First-principles data

PET-MAD-S 1.6 (machine-learned potential) gives Ba2Rh2Zn intermetallic (C2/c, No. 15) a bulk elastic modulus of 59 GPa.
M08-HX gives In4Al2Sb3As3 (P-4m2) (-2.4% biaxial strain in the (001) plane) a calculated band gap Eg of 2.80 eV.
PBEsol+SOC gives TbPdAl5 intermetallic (P4/mmm, No. 123) a total magnetic moment per atom of 0.80 μB/atom.
MS0 gives Hg3STe2 (C2, No. 5) (C2 ordering, 48% unlike pairs) (remark: doubtful: it includes the strain energy of another functional's geometry) an E_f of -0.16 eV per atom.
OFR2 gives FeCo3B4 (Pm) a density of states N(E) averaged over approximately EF ± 0.2 eV of 0.431 states/eV per atom, a spin polarisation near the Fermi level of -45.73 % and a maximum atom-resolved spin moment of 1.074 μB.
GGA-PBEsol gives ordered Mg0.5Hg0.5S (Cm, No. 8) (+2% biaxial strain parallel to (001), zero out-of-plane strain) an E(ε) − E(0) of 7.314 meV/atom and an avg. in-plane stress (+ = tension) of 2.422 GPa.
r²SCAN gives Ca2GeO4 (Ama2) an electron effective mass m* of 0.44 m₀.
r²SCAN gives the zirconium platinum germanide ZrPtGe (Pnma, No. 62) ((001)-plane biaxial strain: +1%) a unit cell dimension a of 6.761 Å, a cell parameter along the b axis of 4.028 Å, a unit-cell edge length c of 7.642 Å, a ρ_calc of 11.46 g/cm3, a nearest-neighbor distance averaged over all atoms of 2.618 Å and a minimum distance from Ge to its nearest neighbors of 2.530 Å. As measured, ZrPtGe (Pnma) has a = 6.658, b = 3.975, c = 7.665 Å (295 K, diffraction, on the paper's own axes).
PET-OMAD-S (machine-learned potential) gives Ge3Se4 (C2/m, No. 12) an E_f of -0.20 eV per atom.
GGA-PBEsol predicts that BaSr2MgTe4 (Imma) has an E_f of -1.43 eV per atom.
TM predicts that TiRh2Al5 intermetallic (Cm, No. 8) has a density of states N(E) averaged over approximately EF ± 0.2 eV of 0.519 states/eV per atom.
PBEsol+DMFT gives the lanthanum iron zinc carbide LaFe2Zn2C (P4/mmm, No. 123) (at the lattice parameters of LaRu2Zn2C) a largest persistent d-electron local moment in the paramagnet of 1.196 μB, a largest instantaneous d-shell magnetic moment of 2.085 μB and a quasiparticle mass enhancement of 2.336.